First-principles data

La-Pd compound LaPd$_{5}$ (P6/mmm, #191), in the LaCo$_{5}$ lattice by rev-vdW-DF2 → density of states within about 0.2 eV of the Fermi level 0.586 states/eV per atom
ordered In₀.₅Ga₀.₅AlO₃ (R3), -1% biaxial strain in the (0001) plane by PBE → strain normal to the (0001) plane 0.668 %
Cd$_{2}$SeS (P-4m2, #115), +1.5% equibiaxial strain in (001) by Stillinger-Weber (force field) → energy relative to the unstrained cell 3.769 meV/atom, mean in-plane stress, positive in tension 1.504 GPa
NbMnC (niobium manganese carbide) (Pnc2, #30) by PBEsol → formation energy -0.22 eV per atom
YSc$_{2}$InN$_{4}$ (yttrium scandium indium nitride) (I4/mmm, #139) by PET-MAD-S 1.6 (machine-learned potential) → shear modulus (Hill average) 122.4 GPa, Young's modulus (Hill average) 300.0 GPa, elastic constant C11 330.8 GPa, elastic constant C12 92.75 GPa, elastic constant C13 113.3 GPa, elastic constant C33 337.3 GPa
Ge2N2O (Cmc21) by SevenNet-l3i5 (machine-learned potential) → volume 14.2 Å³ per atom; vs measured: volume 13.68 Å³/atom (diffraction)
CdZn$_{2}$O$_{3}$ (cadmium zinc oxide) (P3m1, #156), in the MgZn$_{2}$O$_{3}$ lattice by r2SCAN → mean distance to the nearest neighbour 1.952 Å, mean distance from the Cd site to its 4 nearest neighbours 2.093 Å
Ti$_{2}$N$_{2}$FBr, 2D form by PBEsol (remark: doubtful) → electron affinity 5.94 eV
Sc-Ir-Co compound Sc$_{11}$IrCo$_{3}$ (Fm-3m, #225) by PBE → volume 19.4 Å³ per atom
WSeTe (P-6m2, #187), +0.75% equibiaxial strain in (0001) by PBE+D3(BJ) → electron effective mass 0.45 electron masses
rhombohedral SbI3 (R-3), +1% biaxial strain in the (0001) plane by PBE+D3(BJ) → theoretical band gap 1.99 eV; vs measured: unstrained SbI3 (R-3): band gap 2.3 eV
tetragonal tungstia (P4/nmm, #129), -1% equibiaxial strain in (001) by r2SCAN (remark: doubtful) → electron effective mass 0.28 electron masses; vs measured: unstrained WO3 (P21/c): electron mass 0.9 m_e (298 K, approximate value)
Er$_{2}$Nd$_{5}$Mn$_{8}$Si$_{10}$ (erbium neodymium manganese silicide) (Cmmm, #65) by PBE → volume 18.1 Å³ per atom
hcp metallic silver, +2.4% equibiaxial strain in (10-10) by PET-OMat-S (machine-learned potential) → energy relative to the unstrained cell 6.467 meV/atom, mean in-plane stress, positive in tension 2.367 GPa
TiBiFe₂O₆ (R3, rhombohedral), -3% biaxial strain in the (11-20) plane, other dimensions held by PBEsol (remark: doubtful) → energy relative to the unstrained cell 22.28 meV/atom
In$_{5}$P$_{4}$As (I-4, #82) by r2SCAN → bulk modulus 66 GPa
Cd5S4Se (R3m) by PBE → volume 26.8 Å³ per atom
AlIn$_{3}$PAs$_{3}$ (Pm, #6), at 6 GPa by PBE → theoretical smallest direct gap 0.673 eV
tetragonal SrTiO3 (I4/mcm) by PBE → electron effective mass 0.62 electron masses; vs measured: electron mass 1.5 m_e (single crystal, quantum oscillations)
H2SnMoO6 (R-3) by RPBE (remark: doubtful: it includes the strain energy of another functional's geometry) → formation energy -1.08 eV per atom
TaRhS$_{4}$ (tantalum rhodium sulfide), 2D form by HSE06 → theoretical smallest direct gap 0.888 eV
Bi$_{2}$RuFeO$_{6}$ (bismuth ruthenium iron oxide) (R3, #146), -0.8% uniaxial deformation along [0001] by PBE → volume 12.8 Å³ per atom
Cu$_{2}$ScGaO$_{4}$ (copper scandium gallium oxide) (P-3m1, #164) by r2SCAN (remark: without LO-TO splitting) → highest zone-center phonon 756 cm⁻¹
Ge$_{5}$Si$_{3}$ (Pmm2, #25), -0.75% uniaxial deformation along [100] by r2SCAN → volume 21.6 Å³ per atom
BaPtSi (barium platinum silicide) (P2$_{1}$3, #198) by PET-OMAD-S (machine-learned potential) → volume 24.2 Å³ per atom
AuGaC$_{2}$O$_{6}$ (R-3, #148) by LDA → formation energy -1.39 eV per atom
W-Nb compound WNb (Cmmm, #65) by r2SCAN → density of states within about 0.2 eV of the Fermi level 0.651 states/eV per atom, mean Fermi velocity 7.205 10⁵ m/s
SnSiC2 (P63mc) by PET-OMat-S (machine-learned potential) → bulk modulus 157 GPa
InAlP2 (P-4m2), +2% biaxial strain in the (001) plane, other dimensions held by rVV10 → energy relative to the unstrained cell 8.792 meV/atom, mean in-plane stress, positive in tension 2.862 GPa
BeZnS$_{2}$ (beryllium zinc sulfide) (R3m, #160) by PBEsol → lowest optical phonon at the zone centre (negative if imaginary) 110.0 cm⁻¹, mean electronic relative permittivity 5.728, long-wavelength refractive index (mean over directions) 2.393
Hf$_{2}$NbMo$_{2}$C$_{5}$ (hafnium niobium molybdenum carbide) (I4/mmm, #139) by PET-MAD-S 1.6 (machine-learned potential) → elastic constant C44 91.92 GPa
Mn-Ni-In-Ga compound Mn$_{2}$Ni$_{4}$InGa (R-3m, #166) by LDA (remark: doubtful: it includes the strain energy of another functional's geometry) → formation energy -0.10 eV per atom